First-principles data

When TaSiC₂ (P3m1, No. 156) is calculated with TPSS, the density of states within about 0.2 eV of the Fermi level is 0.211 states/eV per atom.
We ran DFT (PBEsol) on Na₂NdBiSb (sodium neodymium bismuth antimonide) (P4/nmm, No. 129) and found that its volume is 29 Å³ per atom.
When a two-dimensional crystal of SnPtS₂Se₂ is calculated with DFT (PBE), the electron affinity is 4.7 eV.
We ran AM05 on YP (yttrium phosphide) (Fm-3m, No. 225) and found that its volume is 22 Å³ per atom. In the lab, it shows a volume of 22.69 Å³/atom (diffraction).
We ran r2SCAN meta-GGA on VNb₂TaSe₈ (vanadium niobium tantalum selenide) (Cmmm, No. 65) and found that its density of states within about 0.4 eV of the Fermi level is 0.511 states/eV per atom, its spin polarisation near the Fermi level is 28.86 % and its largest spin moment on one atom is 2.004 μB.
We ran PET-OMat-S (machine-learned potential) on Y2MnAlO6 (P4/mmm) and found that its lowest optical phonon at the zone centre (negative if imaginary) is -142.1 cm⁻¹.
We ran DFT (PBE) on Ga₃Al₅As₈ (gallium aluminum arsenide) (P3m1, No. 156) (P3m1-ordered, unlike-pair fraction 12%) and found that its volume is 24 Å³ per atom.
We ran DFT (PBE) on Ba₂HfNbO₆ (barium hafnium niobium oxide) (P4/mmm, No. 123) and found that its energy of formation is -3.1 eV per atom.